Calculated properties

According to DD-r2SCANH, Co replacing Zr in Ge1 O4 Zr1 in I41/a (25% Co) has a computed width of the largest electronic gap close to EF of 3.299 eV, a computed energy gap between occupied and unoccupied states of 2.459 eV, a cell spin magnetic moment of 5 μ_B and a highest spin magnetic moment among all atomic sites of 3.420 μ_B.
At the r2SCAN meta-GGA level, a neutral O-site vacancy (site 4 of 7) in Cd3 O7 Zn4 in Cm (28-atom cell) shows a computed width of the largest electronic gap close to EF of 1.282 eV and a computed energy gap between occupied and unoccupied states of 1.282 eV.
Measurements on undoped MgTe (zincblende, F-43m) find a band gap of 3.4 eV (direct, low temperature). According to r2SCAN meta-GGA, Na substituting for Mg in MgTe in F-43m (1 in 16) has a computed width of the largest electronic gap close to EF of 2.960 eV and a computed energy gap between occupied and unoccupied states of 0.000 eV.
According to HSE06 hybrid DFT, Al4 Ga1 In3 N8 in P-4 has a computed width of the largest electronic gap close to EF of 2.883 eV and a computed energy gap between occupied and unoccupied states of 2.883 eV.
At the DFT (PBEsol) level, the neutral O interstitial in NaHCN2 in Pbcm (40-atom cell) shows a computed width of the largest electronic gap close to EF of 3.075 eV and a computed energy gap between occupied and unoccupied states of 3.075 eV.
According to r2SCAN-L, Ga1 In1 N3 Sc1 in C2 has a computed width of the largest electronic gap close to EF of 2.160 eV and a computed energy gap between occupied and unoccupied states of 2.160 eV.
At the HSE06 hybrid DFT level, a free-standing 2D crystal of S7 Sn4 Te1 shows a computed width of the largest electronic gap close to EF of 1.573 eV and a computed energy gap between occupied and unoccupied states of 1.573 eV.
Experiment gives undoped S3 Sc2 (Fddd) a band gap of 2.8 eV. At the HSE06 hybrid DFT level, Sb replacing S (site 2 of 6) in S3 Sc2 in P-1 (1 in 24) shows a computed width of the largest electronic gap close to EF of 0.817 eV, a computed energy gap between occupied and unoccupied states of 0.817 eV, a cell spin magnetic moment of 1 μ_B and a highest spin magnetic moment among all atomic sites of 0.384 μ_B.
At the HSE06 hybrid DFT level, Ag replacing Zn (site 3 of 5) in Mg1 O6 Zn5 in Pm (1 in 10) (remark: doubtful: the run may have ended in a false, metastable or unconverged electronic or spin state) shows a computed width of the largest electronic gap close to EF of 1.038 eV and a computed energy gap between occupied and unoccupied states of 0.000 eV.
In the lab, undoped Mg2 O4 Si1 (forsterite, Pnma) shows a band gap of 7.8 eV. At the HSE06 hybrid DFT level, Sb replacing Si in Mg2 O4 Si1 in Cmc21 (1 in 6) shows a computed width of the largest electronic gap close to EF of 2.695 eV, a computed energy gap between occupied and unoccupied states of 1.357 eV, a cell spin magnetic moment of 1 μ_B and a highest spin magnetic moment among all atomic sites of 0.155 μ_B.
According to r2SCAN50, a neutral O vacancy in PbB2O3F2 in P31m (24-atom cell) has a computed width of the largest electronic gap close to EF of 7.088 eV and a computed energy gap between occupied and unoccupied states of 7.088 eV.
At the HSE06 hybrid DFT level, Se substituting for O (site 1 of 3) in a sheet of AsO2 (1 in 16) shows a computed width of the largest electronic gap close to EF of 4.549 eV and a computed energy gap between occupied and unoccupied states of 4.549 eV.
According to r2SCAN meta-GGA, the neutral H interstitial in At1 K1 in Fm-3m (32-atom cell) has a computed width of the largest electronic gap close to EF of 2.297 eV and a computed energy gap between occupied and unoccupied states of 2.297 eV.
According to HSE06 hybrid DFT, Ge2 S1 Sn1 Te2 in P3m1 has a computed width of the largest electronic gap close to EF of 0.792 eV and a computed energy gap between occupied and unoccupied states of 0.792 eV.
At the DFT (PBEsol) level, Al2 In4 P5 Sb1 in P1 shows a computed width of the largest electronic gap close to EF of 0.552 eV and a computed energy gap between occupied and unoccupied states of 0.552 eV.
According to HSE06 hybrid DFT, In replacing Sn in Pb8 S5 Se5 Sn2 in P-1 (1 in 4) has a computed width of the largest electronic gap close to EF of 0.341 eV and a computed energy gap between occupied and unoccupied states of 0.000 eV.
At the HSE06 hybrid DFT level, InGa7As3Sb5 in Pm shows a computed width of the largest electronic gap close to EF of 0.231 eV and a computed energy gap between occupied and unoccupied states of 0.231 eV.
At the GW (G0W0 from r2SCAN) level, Cl6 Cs1 In1 Pb1 in P312 shows a computed width of the largest electronic gap close to EF of 6.161 eV and a computed energy gap between occupied and unoccupied states of 6.161 eV.
Experiment gives undoped Li2ZnSnSe4 (Pc) a band gap of 2.0 eV (powder, diffuse reflectance). At the HISS level, Ag substituting for Li (site 1 of 2) in Li2ZnSnSe4 in Pc (1 in 8) shows a computed width of the largest electronic gap close to EF of 2.844 eV and a computed energy gap between occupied and unoccupied states of 2.844 eV.
At the DD-r2SCANH level, a neutral O-site vacancy (2-fold site) in Al1 Li1 O6 Si2 in C222 (40-atom cell) shows a computed width of the largest electronic gap close to EF of 8.412 eV and a computed energy gap between occupied and unoccupied states of 8.412 eV.
At the DFT (PBEsol) level, a neutral Cs-on-Rb antisite defect (next to 4 As, 2 Cs, 4 Cu and 4 Rb) in As2 Cs1 Cu2 Rb3 in Pm (32-atom cell) shows a computed width of the largest electronic gap close to EF of 0.932 eV and a computed energy gap between occupied and unoccupied states of 0.932 eV.
Experimentally, undoped Bi2Te2S (R-3m) has a band gap of 0.22 eV (polycrystal, from the Seebeck coefficient against temperature). According to HSE06+D3(BJ), As replacing Te in tetradymite (Bi2Te2S) in R-3m (1 in 14) has a computed width of the largest electronic gap close to EF of 0.380 eV and a computed energy gap between occupied and unoccupied states of 0.000 eV.
At the DD-RSH-CAM level, a neutral Y-on-Bi antisite defect in Bi1 F2 O2 Y1 in P-4m2 (24-atom cell) shows a computed width of the largest electronic gap close to EF of 4.932 eV and a computed energy gap between occupied and unoccupied states of 4.932 eV.
According to HSE06 hybrid DFT, a neutral Ga-site vacancy (site 2 of 2) in Cd1 Ga4 O7 in C2/c (24-atom cell) has a computed width of the largest electronic gap close to EF of 2.479 eV, a computed energy gap between occupied and unoccupied states of 2.479 eV, a cell spin magnetic moment of 3 μ_B and a highest spin magnetic moment among all atomic sites of 0.820 μ_B.
According to HSE06 hybrid DFT, As2 Na1 Pb2 Rb1 in P3m1 has a computed width of the largest electronic gap close to EF of 0.520 eV and a computed energy gap between occupied and unoccupied states of 0.520 eV.
According to r2SCAN+D3(BJ), Cl1 S1 Sc1 in Pmmn has a computed width of the largest electronic gap close to EF of 2.376 eV and a computed energy gap between occupied and unoccupied states of 2.376 eV.
According to HSE06 hybrid DFT, Hg replacing Ag in Ag1 Br1 O2 Sr2 in R-3m (1 in 4) has a computed width of the largest electronic gap close to EF of 1.994 eV, a computed energy gap between occupied and unoccupied states of 1.264 eV, a cell spin magnetic moment of 1 μ_B and a highest spin magnetic moment among all atomic sites of 0.255 μ_B.
At the GW (G0W0 from r2SCAN) level, In substituting for Al in Sc2GaAlN4 in I-4 (1 in 4) shows a computed width of the largest electronic gap close to EF of 3.914 eV and a computed energy gap between occupied and unoccupied states of 3.914 eV.
At the r2SCAN meta-GGA level, a free-standing 2D crystal of Hf4 S7 Se1 shows a computed width of the largest electronic gap close to EF of 1.294 eV and a computed energy gap between occupied and unoccupied states of 1.294 eV.
According to DFT (PBEsol), Pb substituting for Al in Cu2Al2S3Se in C2 (1 in 8) has a computed width of the largest electronic gap close to EF of 0.981 eV and a computed energy gap between occupied and unoccupied states of 0.000 eV.
At the HSE06 hybrid DFT level, CdGaSbTe in R3m shows a computed width of the largest electronic gap close to EF of 0.584 eV and a computed energy gap between occupied and unoccupied states of 0.584 eV.
According to DD-r2SCANH, a neutral N-site vacancy (site 1 of 3) in Ga6 N5 P1 in R3 (24-atom cell) (remark: doubtful) has a computed width of the largest electronic gap close to EF of 0.923 eV.